Mo3Te3Br [#148] / Boltzmann equation in r2SCAN+rVV10 / off-diagonal fraction κ_OD/κ_L at 300 K (BTE, r2SCAN) 1.64 % / mean fractional phonon linewidth at T = 300 K from r²SCAN Boltzmann transport calculations 1.10 %
Y6RuSe5 [#12], (11-1) slab / r2SCAN / surface energy γ 0.75 J m⁻²
PdP3 [Im-3] / anisotropic Eliashberg theory in r2SCAN / anisotropic Eliashberg T_c (r2SCAN, with any spin-orbit correction) 7.7 K
Cd2ZnS3 [Cmc21], temperature: 300 / r2SCAN+rVV10 / lattice thermal conductivity along the most conductive direction at 300 K (BTE, r2SCAN) 8.46 W/(m·K) / average lattice thermal conductivity κ_L at 300 K without isotope scattering (Boltzmann transport equation, r2SCAN) 8.24 W/(m·K) / 4ph scattering rate Γ_4ph normalised by the total rate for heat-carrying modes at 300 K (BTE with r2SCAN force constants) 24.2 % / phonon mean free path at 50% cumulative lattice thermal conductivity at 300 K (BTE, r2SCAN) 151.3 nm / κ_ph,a (300 K, r2SCAN BTE) 7.50 W/(m·K) / r2SCAN lattice thermal conductivity κ_L in the b direction at 300 K from the phonon Boltzmann equation 7.95 W/(m·K)
Ti4SiC2 [#63] / r2SCAN / avg. imaginary dielectric constant from band-to-band transitions (800–2500 nm) 27.7 / mean absorption cross section per unit volume of a small sphere in water at wavelengths from 700 to 1350 nm 6.4 μm² per μm³ / mean absorption cross section per unit volume of a small sphere in water at wavelengths from 400 to 700 nm 11.7 μm² per μm³
SnSiTe3 [#14] / r2SCAN / shear modulus of elasticity 6 GPa / E-modulus 15 GPa
LaHgSn2 [#123] / r2SCAN / crystal density 8.86 g cm⁻³ / E_hull (compound itself excluded from the hull) 24 meV atom⁻¹ / crystal binding energy relative to isolated atoms 3.28 eV atom⁻¹ / DOS at the Fermi level 0.57 per eV per atom
SrZn2Sb2 [#139] / r2SCAN / degree of current spin polarization (negative when minority-spin dominated) 0.00 % / lowest plasma frequency ω_p along any direction 0.60 eV / ω_p (maximum over directions) 0.63 eV / electron mean free path–resistivity product λρ_0 511.7 10⁻¹⁶ Ω m² / ρ × λ (best axis) 478.4 10⁻¹⁶ Ω m² / resistivity–mean free path product along the least favorable axis 530.2 10⁻¹⁶ Ω m²
SbF3 [#40] / r2SCAN+D4 / shear modulus of elasticity 9 GPa / E-modulus 24 GPa
HfZrNiP [#11] / r2SCAN / magnetization M 0.00 μB/atom
HgP2 [#164] / PBE0 / DFT-PBE0 energy gap E_g 0.63 eV
Ti2NbSn [#63] / r2SCAN / avg. imaginary dielectric constant from band-to-band transitions (800–2500 nm) 38.1 / mean absorption cross section per unit volume of a small sphere in water at wavelengths from 700 to 1350 nm 4.84 μm² per μm³ / mean absorption cross section per unit volume of a small sphere in water at wavelengths from 400 to 700 nm 12.7 μm² per μm³
Rb3PtO4 [#139], (101) slab / r2SCAN / surface energy γ 0.38 J m⁻²
NaLu2F7 [#35] / r2SCAN / crystal density 5.05 g cm⁻³ / E_hull (compound itself excluded from the hull) 55 meV atom⁻¹ / crystal binding energy relative to isolated atoms 5.66 eV atom⁻¹
Rb2DyP5O15 [Cc] / DD-r2SCANH (remark: 4f levels left out) / offset of the lowest direct gap above the band gap computed with DD-r²SCANH 0.09 eV
Mn3FeCo4 [#123] / r2SCAN / attenuation length at a wavelength of 30.4 nm from time-dependent DFT 16.2 nm / attenuation length at a wavelength of 58.4 nm from time-dependent DFT 6.6 nm / 30.4 nm reflectivity calculated with time-dependent DFT 0.91 % / 58.4 nm reflectivity calculated with time-dependent DFT 13.5 %
Pd5Se8 [#216] / r2SCAN+rVV10 / crystal density 6.84 g cm⁻³ / E_hull (compound itself excluded from the hull) 49 meV atom⁻¹ / crystal binding energy relative to isolated atoms 3.66 eV atom⁻¹ / DOS at the Fermi level 0.33 per eV per atom
Rb2SiAs2 [#72] / Boltzmann equation in r2SCAN / off-diagonal fraction κ_OD/κ_L at 300 K (BTE, r2SCAN) 8.01 % / anisotropy factor κ_lat(max)/κ_lat(min) at T = 300 K from the BTE with the r2SCAN meta-GGA 3.70 / κ_lat along the lowest-conductivity axis (T = 300 K, BTE, r²SCAN) 0.67 W/(m·K) / mean fractional phonon linewidth at T = 300 K from r²SCAN Boltzmann transport calculations 2.75 % / directionally averaged lattice contribution to the thermal conductivity at 300 K (DFT, r2SCAN) 1.32 W/(m·K)
rhombohedral LaAlO3 [#167] / G0W0 from r2SCAN / G0W0 Fermi surface complexity factor for holes 7.1 / m_h* (G0W0, lightest direction) 1.54 m_e / one-shot GW effective mass of holes in the heaviest direction 1.74 m_e / assured G₀W₀ valence-band complexity factor 3.5 / assured DOS mass m_d* for holes from G₀W₀ 5.04 m_e
La3TeS2 [P-3m1] / r2SCAN+rVV10 / magnetization M 0.00 μB/atom
RbZn4P3 [#123] / r2SCAN+rVV10 / average volume per atom 20.2 Å³/atom; vs measured: volume 20.74 Å³/atom (200 K, diffraction)
Ti2VPd [#123] / r2SCAN / ΔE_f -0.35 eV atom⁻¹
RbBiZnTe3 [#63] / HSE06 / calculated minimum direct band gap 1.17 eV / calculated electronic band gap E_g with SOC included 0.50 eV / crystal density 5.69 g cm⁻³ / E_hull (compound itself excluded from the hull) 7 meV atom⁻¹
Fe7Ni [Im-3m] / r2SCAN / average volume per atom 11.6 Å³/atom
CuInTeS [I212121] / r2SCAN / crystal density 5.50 g cm⁻³ / E_hull (compound itself excluded from the hull) 49 meV atom⁻¹ / crystal binding energy relative to isolated atoms 3.33 eV atom⁻¹
BaCa2Si3O9 [#2] / r2SCAN+rVV10 / crystal density 3.76 g cm⁻³ / E_hull (compound itself excluded from the hull) -18 meV atom⁻¹ / crystal binding energy relative to isolated atoms 6.44 eV atom⁻¹; vs measured: density 3.67 g/cm³ (walstromite, natural, specific gravity)
MgZrN2 [#141], (001) slab / r2SCAN / ionization potential (IP) 4.06 eV
InAl3N4 [Cm], temperature: 300, mass of: In, mass: 27.0 / Boltzmann equation in r2SCAN, with In's mass set to 27 / relative coherence contribution to the lattice thermal conductivity at 300 K (BTE, r2SCAN, one element's mass changed) 0.09 % / four-phonon contribution to the total scattering rate of heat-carrying phonons at 300 K with one element's mass modified (BTE, r2SCAN) 2.4 % / κ-weighted median phonon MFP at 300 K with mass substitution on one element (Boltzmann transport, r2SCAN meta-GGA) 251.8 nm / r2SCAN phonon thermal conductivity in the a direction at 300 K from Boltzmann transport theory with one element's mass artificially altered 104.30 W/(m·K) / κ_L along b at 300 K (r2SCAN, phonon BTE, modified mass for one element) 144.79 W/(m·K) / c-axis lattice thermal conductivity at 300 K from the Boltzmann transport equation in r2SCAN with the atomic mass of one element altered 110.28 W/(m·K)
BaAgO2 [#123], (201) slab / r2SCAN / E_vac − E_F 3.85 eV
CsGaS2-mC16 [C2/c] / AMSET without the carriers' screening of phonons (r2SCAN's bands fitted to HSE06's, with spin-orbit coupling) / fraction of electron scattering due to polar phonons in the pure crystal at 600 K 98 % / AMSET peak σS² along the most favourable axis divided by σS² along the least favourable axis at equal n-type doping and 600 K 13.8 / maximum n-type power factor along the best axis at 600 K (AMSET) 7.3 μW/(cm K²) / electrical conductivity at an electron concentration of 10¹⁹ cm⁻³ and 600 K (AMSET) 13 S/cm / AMSET carrier mobility at an n-type doping level of 10¹⁹ cm⁻³ and T = 600 K 8 cm²/Vs
Y3CoO6 [#36] / r2SCAN+U / r2SCAN+U BTE phonon MFP at 50% thermal conductivity accumulation at 300 K 34.2 nm / r2SCAN+U BTE 4ph share of heat-carrying phonon scattering at T = 300 K 5.5 %
Nb4ZnSi [#124] / r2SCAN / K_0 185 GPa